Task: estimate the PET-OMat-S (machine-learned potential) result for cubic Mo3SiC4 (space group P-43m, No. 215).
Answer: ΔE_f 0.4 eV atom⁻¹

Task: estimate the GGA-PBEsol result for monoclinic Ca2BrCl3 (space group Pm, No. 6).
Answer: ΔE_f -2.4 eV atom⁻¹

Task: estimate the PET-MAD-S 1.6 (machine-learned potential) result for zinc-blende AlAs (space group F-43m).
Answer: ΔE_f -0.6 eV atom⁻¹
Experimentally, it has a formation enthalpy of -27.8 kcal/mol (298 K).

Q: What does PET-OMat-S+D3(BJ) (machine-learned potential) give for triclinic YTaBr2Cl6 (space group P1, No. 1)?
A: The ΔE_f is -1.9 eV atom⁻¹.

Task: estimate the rev-vdW-DF2 result for a two-dimensional crystal of monoclinic Sb4SSe3Te2 (space group Cm, No. 8) (1L nanosheet).
Answer: ΔE_f -0.2 eV atom⁻¹

Task: estimate the PET-OMat-S (machine-learned potential) result for orthorhombic PtSi.
Answer: ΔE_f -0.7 eV atom⁻¹
Experiment gives it a formation enthalpy of -120 kJ/mol (298.15 K).

Q: What does GGA-PBEsol give for rhombohedral InAlO3 (indium aluminum oxide) (space group R32, No. 155)?
A: The ΔE_f is -2.4 eV atom⁻¹.

Q: What does LAK give for a two-dimensional crystal of WMoTe3S (remark: doubtful: it includes the strain energy of another functional's geometry)?
A: The ΔE_f is -0.3 eV atom⁻¹.

Q: What does PET-OMat-S (machine-learned potential) give for hexagonal intermetallic ZrNiAl (space group P-62m, No. 189)?
A: The ΔE_f is -0.7 eV atom⁻¹.

Task: estimate the PET-MAD-S 1.6 (machine-learned potential) result for SiGe (space group Ama2).
Answer: ΔE_f 0.0 eV atom⁻¹

Task: estimate the GGA-PBE result for trigonal intermetallic CoPdNi (space group P3m1, No. 156) (remark: doubtful: it includes the strain energy of another functional's geometry).
Answer: ΔE_f 0.1 eV atom⁻¹

Q: What does PET-MAD-S 1.6 (machine-learned potential) give for YB4 (space group P4/mbm)?
A: The ΔE_f is -0.7 eV atom⁻¹.
In the lab, it shows a formation enthalpy of -261.7 kJ/mol (UB4 type, 298 K, reaction calorimetry with Pt).